* LiAg2 (space group P-62m, hexagonal), -3.6% uniaxial strain along [1-100]: DFT (LDA) (remark: doubtful: the k-mesh, or the interpolation on it, may be too coarse) average DOS within approximately ±0.2 eV of the Fermi level 0.253 states/eV per atom
* antifluorite dimagnesium stannide (space group Fm-3m, cubic): DFT (PBE) Hill-averaged shear modulus GH 25.69 GPa, polycrystalline Young's modulus (Hill) 63.70 GPa, c11 69.45 GPa, c12 26.48 GPa, c44 28.95 GPa, Poisson's ratio from the Hill-averaged bulk and shear moduli 0.240; vs experiment: shear modulus 34.2 GPa (single crystal, isotropic average of measured single-crystal elastic constants), C11 82.4 GPa (300 K), C12 20.8 GPa (sound velocities), C44 36.6 GPa (sound velocities)
* orthorhombic silicon(IV) selenide, +1.5% biaxial strain in the (100) plane: r2SCAN+D3(BJ) effective mass of electrons 0.70 m_0
* ordered Ni2Ge0.5Si0.5 (space group Pmn2_1, orthorhombic), +2% uniaxial strain along [010]: PET-MAD-S 1.6 (machine-learned potential) ΔE vs. the undeformed cell 1.252 meV/atom, uniaxial tensile stress (negative in compression) 1.762 GPa
* H2O (dihydrogen monoxide) (space group Cmc2_1, orthorhombic): PBE+D3(BJ) density 1.035 g/cm3, average nearest-neighbor distance 1.017 Å, a-axis length 4.335 Å, lattice parameter b 7.534 Å, c-axis length 7.080 Å, min. NN distance for H 1.017 Å; vs experiment: density 0.92 g/cm³ (ice XI (orthorhombic)), a = 4.502, b = 7.798, c = 7.328 Å (diffraction, on the paper's own axes)
* Fe2O3 (diiron trioxide) (space group R-3c, rhombohedral), -4.5% biaxial strain in the (0001) plane: DFT (PBEsol) strain component in the direction normal to (0001) 5.645 %
* willemite-II Si3N4 (space group I-43d), +2.25% shear strain between [001] and [110]: PET-MAD-S 1.6 (machine-learned potential) ΔE vs. the undeformed cell 3.265 meV/atom, shearing stress 4.914 GPa
* monoclinic cobalt monogermanide: DFT (LDA) atomic volume 12.5 Å³ per atom
* ordered Zr0.5Ti0.5O2 (space group I-4m2, tetragonal): HSE03 calculated band gap Eg 3.49 eV; vs experiment: Zr0.5Ti0.5O2 (alloy, Pbcn): band gap 3.65 eV (diffuse reflectance at room temperature)
* filled skutterudite LaFe4P12, +2.25% biaxial strain in the (001) plane: MACE-MPA-0 (machine-learned potential) atomic volume 14.6 Å³ per atom; vs experiment: unstrained LaFe4P12 (Im-3): volume 14.13 Å³/atom (diffraction)
* ordered Sn0.5Ge0.5S (space group P4/mmm, tetragonal): PET-OMat-S (machine-learned potential) bulk modulus K 51 GPa
* MgAlSe2I (space group P2/m, monoclinic): PET-MAD-S 1.6 (machine-learned potential) (remark: without LO-TO splitting) highest-frequency Γ mode without LO–TO splitting 387 cm⁻¹
* MnPtPdNi (space group Pmmm, orthorhombic), +5.4% shear strain between [001] and [100]: DFT (PBEsol) average DOS within approximately ±0.2 eV of the Fermi level 0.966 states/eV per atom, mean carrier speed at the Fermi energy 3.132 10⁵ m/s, degree of spin polarisation around EF 8.00 %, max. atomic spin moment ms 3.484 μB, ΔE vs. the undeformed cell 14.61 meV/atom, shearing stress 6.570 GPa
* CsVAs2Te7 (space group C2): DFT (r2SCAN) magnetization M 0.18 Bohr magnetons per atom
* KYVO4 (space group Pbcm): PBE+U a-axis length 12.57 Å, lattice parameter b 5.568 Å, c-axis length 5.481 Å
* Gd2Au2Cu4As5 (space group I4/mmm, tetragonal): PBE+U calculated gap between occupied and unoccupied bands at the sampled k-points (may overestimate the band gap, reported as 0 below 0.1 eV) 0.00 eV